Pb6MgSe7 (R-3m); r²SCAN; me* 0.22 m_e
WMo3S3Te5 (Pm), P = 3 GPa; rev-vdW-DF2; a-axis lattice constant 5.765 Å; length of lattice vector b 3.355 Å; lattice parameter c 13.39 Å; calculated density 7.736 g/cc; ⟨dNN⟩ 2.531 Å; minimum first-shell distance around Te 2.704 Å
cubic barium zirconate (Pm-3m), under biaxial strain of +1.6% in the (110) plane, other dimensions fixed; SCAN; calculated band gap 3.50 eV; vs experiment: unstrained BaZrO3 (cubic perovskite, Pm-3m): band gap 4.8 eV (powder, UV-visible spectroscopy)
hexagonal lanthanum chloride; PBE; a-axis lattice constant 7.597 Å; lattice parameter c 4.373 Å; calculated density 3.727 g/cc; ⟨dNN⟩ 2.957 Å; vs experiment: a = 7.48, c = 4.36 Å (hexagonal), density 3.84 g/cm³ (anhydrous, given as relative density)
GaAl3N4 (P-4m2), biaxially strained by -3.6% in the (110) plane; TASK; me* 0.36 m_e
PbTiBr6 (P312); rev-vdW-DF2; calculated minimum direct band gap 1.420 eV
PbGe3 (R3m); PBE; volume 28.7 Å³/atom
cobalt arsenide (Pnma), under biaxial strain of +3% in the (001) plane, other dimensions fixed; PW91; electronic DOS in a window of about ±0.2 eV centered on the Fermi energy 0.606 states/eV per atom; DOS spin polarization near EF 16.33 %; largest local magnetic moment (spin contribution) 0.279 Bohr magnetons
InBN2 (P3m1); PBE; me* 0.18 m_e
TiNb2TaC4 (P2/m), biaxially strained by -1.2% in the (100) plane; PET-OMat-S (machine-learned potential); volume 10.9 Å³/atom
AgP2BiSe6, two-dimensional crystal, in-plane strain: -3%, biaxial; HSE06@PBE (remark: doubtful); CBM depth below vacuum 3.76 eV
Pb3S2Se (P2/m); r²SCAN (remark: doubtful); hole effective mass mh* harmonically averaged over directions 0.118 m_e